crystal, space group, system, functional, calculated bandgap energy [eV], expt.
indium orthovanadate (InVO4), Pnc2, -, DD-PBE0, 3.8, -
B1 Ni2 Rh4 Ti2, I4/mmm, -, HSE06, 0.0, -
In3AlP3As, Amm2, -, HSE06, 1.7, -
PbCd3Se2Te2, Cm, -, r2SCAN, 1.2, -
Mg4S3Te, Cm, -, HSE12s, 2.8, -
Al7Sb, P-6m2, -, HSE06, 0.0, -
Al3 Nb2 Pt1, Cmmm, -, r2SCAN+rVV10, 0.0, -
Ca2 Cd1 O3, Immm, -, r2SCAN+D3(BJ)-ATM, 1.4, -
Mg2 N1 Sc6, Fm-3m, -, HISS, 0.0, -
lithium iodide (LiI), P6_3/mmc, -, HSEsol+SOC, 4.6, "LiI (NaCl structure, Fm-3m): band gap 6.1 eV"
As2 Ba1 Cd1 Sr1, Cmc2_1, -, DD-PBE0, 1.1, -
Hg1 N1 Zr2, Cmcm, -, WC, 0.0, -
As1 Ca1 K1, P4/nmm, -, GW (G0W0@PBEsol), 2.2, -
Ba3V2O8, R-3m, -1.5% uniaxial strain along [1-100], HSE06, 5.4, "unstrained Ba3V2O8 (R-3m): band gap 3.8 eV (powder, diffuse reflectance)"
CuAlTe2, I-42d, -3% biaxial strain in the (100) plane, r2SCAN0, 2.9, "unstrained CuAlTe2 (chalcopyrite, I-42d): band gap 2.06 eV (300 K)"
Mg1 O5 Si2, Cmcm, in the unit cell of MgTi2O5, HSE06, 4.5, -
Co2 Sn1 Zn1, Fm-3m, "biaxial ε_∥ = +2.4%, (110) plane", rMGGAC, 0.0, -
thallium(I) hexafluoroantimonate (TlSbF6), C2/m, -, HSE06, 5.2, -
PtRh, P4/mmm, -, PBEsol+DMFT, 0.0, -
Al2 C2 Ta1 Ti3, P3m1, -, HSE06, 0.0, -
Si2GeSn, P3m1, "-3% biaxial strain in the (10-10) plane, other dimensions held", MGGAC, 0.0, -
Ca1 O6 Pb2 Pt1, Cmmm, at a pressure of 2.5 GPa, r2SCAN, 0.0, -
Mo4 Ta1 W3, Pmmm, -, LDA, 0.0, -
Mg3 S1 Se2, Immm, -, revM06, 4.6, -